Formula & Symmetry & Case & Functional & Remark & Result & expt. \\
\hline
CaAuAs & #186 & - & MS-B86bl & doubtful & atomic volume 22.9 Å3/atom & - \\
SrCd$_{3}$S$_{4}$ & #123 & - & PET-OMAD-S (machine-learned potential) & - & G$_{H}$ 32.17 GPa; polycrystalline Young's modulus (Hill) 82.75 GPa; second-order elastic constant C$_{11}$ 99.89 GPa; second-order elastic constant C$_{12}$ 48.09 GPa; second-order elastic constant C$_{13}$ 38.47 GPa; second-order elastic constant C$_{33}$ 132.3 GPa & - \\
ordered Ge$_{0.25}$Sn$_{0.125}$Si$_{0.625}$ & #8 & - & HSE06 & - & mixing enthalpy with respect to Cmme GeSi$_{3}$ and Cmme GeSn$_{3}$ 53.49 meV/atom & - \\
RbAgZnS$_{2}$ & #15 & - & BEEF-vdW & without LO-TO splitting & highest Γ-point phonon frequency 304 cm-1 & - \\
δ-WN & - & [0001]–[1$\bar{1}$00] shear strain: +0.75% & HISS & - & theoretical electronic band gap 0.00 eV & - \\
Sb$_{2}$Se$_{2}$S & #12 & - & HSE06+D3(BJ) & doubtful: the gap is so narrow that the bands may be crossed or inverted & theoretical electronic band gap 0.06 eV & Sb2Se2S (alloy, Pnma): band gap 1.25 eV (nanostructure, optical absorption) \\
V$_{2}$CPb & #194 & - & LDA & - & theoretical electronic band gap 0.00 eV & - \\
Li$_{3}$ClIBr & #9 & - & r²SCAN & - & average nearest-neighbor distance around I (CN = 4) 2.754 Å; average nearest-neighbor distance around Br (CN = 4) 2.543 Å & - \\
RbNa2SbSeS3 & Cm & - & PBEsol & - & static dielectric constant ε$_{0}$ 9.3 & - \\
AuAs & #74 & - & PBEsol & - & bulk elastic modulus 90 GPa & - \\
CuTl3Sb2Te2 & P-4m2 & - & HSE06 & - & atomic volume 34.3 Å3/atom & - \\
ordered AlP$_{0.625}$Sb$_{0.375}$ & #6 & keeping the Ga$_{8}$P$_{5}$Sb$_{3}$ lattice & r²SCAN & - & lowest zone-center optical phonon frequency (negative if imaginary) 46.51 cm-1 & - \\